compound, symmetry, system, method, remark, result, experimental value
Hf₃SSe₂Te₃, P3m1, (0001) in-plane biaxial strain of +0.8%, r²SCAN+rVV10, -, average volume per atom 27.7 A^3/atom, -
CdMnS₂, R3m, -, DFT (r2SCAN), not the ground state, net magnetization 1.25 μB per atom, -
Ta12AlSi5C6, P-62m, -, WC, doubtful: it includes the strain energy of another functional's geometry, E_f -0.58 eV per atom, -
VMo₃S₇Se, Cm, "ε_[001] = -2%, uniaxial", GFN1-xTB (tight binding), -, DOS within ~0.4 eV of EF 0.553 states/eV per atom, -
Au₁₂Bi₃Sb, Fmm2, -, SevenNet-l3i5 (machine-learned potential), doubtful: it relaxed to a cell whose proportions differ from the given one's by over 8%, E_f 0.01 eV per atom, -
Ba₃NiRu₂Ir₃As₆, F222, (100) in-plane biaxial strain of -1.2%, DFT (PBEsol), -, DOS within ~0.4 eV of EF 0.569 states/eV per atom; energy difference ΔE with respect to the unstrained lattice 3.231 meV per atom; ⟨σ∥⟩ (tension positive) -2.168 GPa, -
UNi₂Al₃, P6/mmm, -, DFT-LDA, not the ground state; without LO-TO splitting, maximum zone-center phonon frequency (no LO-TO splitting) 548 cm-1, -
Ca₃ZnO, Pm3̄m, -, BEEF-vdW, -, Voigt-Reuss-Hill Poisson ratio ν_VRH 0.217; longitudinal wave velocity of the polycrystalline aggregate 5.387 km s⁻¹; transverse wave speed cT in a polycrystalline solid 3.239 km s⁻¹; elastic-constant Debye temperature TD 374.4 K, -
φ-AgIn₂, -, -, optB88-vdW, -, DOS within ~0.2 eV of EF 0.408 states/eV per atom, -
BaTaAs₂, P6₃/mmc, -, SCAN, -, DOS within ~0.2 eV of EF 0.541 states/eV per atom, -
CuInGa₄Se₈, P4̄2m, -, DFT (PBEsol), -, elastic constant C33 58.18 GPa; elastic constant C44 27.63 GPa; Voigt-Reuss-Hill Poisson ratio ν_VRH 0.272; longitudinal wave velocity of the polycrystalline aggregate 3.695 km s⁻¹; transverse wave speed cT in a polycrystalline solid 2.069 km s⁻¹; elastic-constant Debye temperature TD 237.5 K, -
Na₂InBO₄, I4̄, -, hybrid DFT (HSE06), -, effective mass of electrons 0.43 m_0, -
Ni₂CuSn, Fm3̄m, "ε_[001] = -0.75%, uniaxial", DFT (r2SCAN), -, "DOS within ~0.2 eV of EF 0.519 states/eV per atom; Fermi velocity averaged over the Fermi surface 6.477 10⁵ m/s; energy difference ΔE with respect to the unstrained lattice 0.035 meV per atom; σ (uniaxial, tension positive) -0.106 GPa", -
MgZn₂O₃, P3̄m1, "+1.6% biaxial strain parallel to (0001), zero out-of-plane strain", mBJ, -, calculated band gap 3.29 eV, "MgZn2O3 (alloy, P63mc): band gap 3.99 eV (film, optical transmission)"
ordered ZrS₀.₂Se₁.₈, P3m1, at a pressure of 1.5 GPa, HSE06+D3, -, calculated band gap 0.83 eV, -
Ta2Nb2SiC2, R3m, +1.2% biaxial strain in the (0001) plane, DFT (r2SCAN), doubtful, energy difference ΔE with respect to the unstrained lattice 3.146 meV per atom, -
Mg₃CdZn₂Se₆, Cm, -, PET-MAD-S 1.6 (machine-learned potential), without LO-TO splitting, maximum zone-center phonon frequency (no LO-TO splitting) 311 cm-1, -
CuAgSc₂S₃Te, Cm, using the CuAgAl₂S₃Te cell parameters, hybrid DFT (HSE06), -, calculated band gap 1.53 eV, -
Sr₆In₂O, Fm3̄m, "ε_[111] = +1%, uniaxial", WC, -, DOS within ~0.2 eV of EF 1.206 states/eV per atom, -
Ta₂CrRu, P4/mmm, -, OFR2, -, E_f -0.29 eV per atom, -
ScHf₂VC₄, P2/m, -, mBEEF, -, DOS within ~0.2 eV of EF 0.172 states/eV per atom, -
Sc₅Co₄In, P4/mmm, -, DFT-LDA, doubtful, B0 119 GPa, -
Sn₃HfSSe₇, Cm, -, GW (G₀W₀@r²SCAN), -, calculated band gap 0.63 eV, -
CuRhSnSe4, Imma, -, PBE0, -, calculated minimum direct band gap 1.593 eV, -
Hf₃In₂, R3̄m, -, PET-OMat-S (machine-learned potential), without LO-TO splitting, maximum zone-center phonon frequency (no LO-TO splitting) 164 cm-1, -
C₁₆H₂₂Br₆F₂As₂Sn, P1̄, -, PET-MAD-S 1.6+D3(BJ) (machine-learned potential), -, B0 9 GPa, -
Zn₃P₂O₈, P1̄, -, MACE-MPA-0 (machine-learned potential), -, average volume per atom 11.8 A^3/atom, Zn3P2O8 (C2/c): volume 12.80 Å³/atom (diffraction)
ordered GaP₀.₈₇₅Sb₀.₁₂₅, I4̄2m, using the Ga₈As₇Sb cell parameters, hybrid DFT (HSE06), -, calculated minimum direct band gap 1.397 eV, -
ordered Al₀.₅Ga₀.₅, R3̄m, (0001) in-plane biaxial strain of -1.5%, MACE-MPA-0 (machine-learned potential), -, energy difference ΔE with respect to the unstrained lattice 2.306 meV per atom; ⟨σ∥⟩ (tension positive) -1.519 GPa, -
BiTiF₆, R3̄, -, PBEsol+DMFT, -, maximum long-time d-shell magnetic moment in the paramagnetic phase 0.981 μB; max. instantaneous d moment 1.207 μB, -
Pb₄GeS₂Se₃, R3̄m, -, BEEF-vdW, doubtful: it includes the strain energy of another functional's geometry, E_f -0.51 eV per atom, -
Ta4FeIr3, I4/mmm, -, DFT (r2SCAN), -, average volume per atom 15.4 A^3/atom, -